Calculated properties

TaCo₄Cu (F4̄3m) (+1.5% (001) biaxial strain) was studied in EAM (force field), where its atomic volume equals 12.5 Å³ per atom.
Within r²SCAN+D3(BJ), C₁₀H₈As₃O₆Ta (C2) is found to have an atomic volume of 13.4 Å³ per atom.
HfZr₂In (P4/mmm) was studied in OFR2, where its atomic volume equals 21.5 Å³ per atom.
trirutile WV₂O₆ was studied in PET-OMat-S (machine-learned potential), where its atomic volume equals 11.2 Å³ per atom. In the lab, it shows a volume of 10.55 Å³/atom (diffraction).
Pt₃In₇ (Im3̄m) was studied in DFT (r2SCAN), where its atomic volume equals 21.5 Å³ per atom. Experiment gives it a volume of 20.95 Å³/atom (293 K, diffraction).
TaAl5 (R32) was studied in HSEsol, where its atomic volume equals 15.9 Å³ per atom.
MnAl (P4/mmm) (uniaxial [001] strain of -1.5%) was studied in DFT (LDA), where its atomic volume equals 12.2 Å³ per atom.
MgTlAlTe4 (I-4) was studied in DFT (PBEsol), where its atomic volume equals 33.0 Å³ per atom.
Within DFT (r2SCAN), Lu₂Ni₂O₇ (Fd3̄m) is found to have an atomic volume of 10.3 Å³ per atom.
Within DFT (PBEsol), Y4ScSb5 (I4/m) is found to have an atomic volume of 27.8 Å³ per atom.
Zr3Ru2Pt (P4/mmm) (+1% biaxial strain in the (001) plane) was studied in DFT (PBEsol), where its atomic volume equals 17.4 Å³ per atom.
Hf₂TaS₂Se₄ (P3m1) was studied in rev-vdW-DF2, where its atomic volume equals 22.8 Å³ per atom.
Within PET-MAD-S 1.6 (machine-learned potential), ZrTiGeSi₃ (C2) (uniaxial [001] strain of +3.6%) is found to have an atomic volume of 16.1 Å³ per atom.
HfNiGa (P6̄2m) (uniaxial [0001] strain of +3%) was studied in DFT (r2SCAN), where its atomic volume equals 15.2 Å³ per atom.
L21 CeAu₂In was studied in DFT (PBEsol), where its atomic volume equals 21.5 Å³ per atom. Experiment gives CeAu2In (Fm-3m) a volume of 22.28 Å³/atom (diffraction).
A15 Nb₃Si (Pm3̄n) (-1.5% (001) biaxial strain) was studied in PET-OMat-S (machine-learned potential), where its atomic volume equals 16.6 Å³ per atom. As measured, unstrained Nb3Si (Pm-3m) has a volume of 18.79 Å³/atom (diffraction).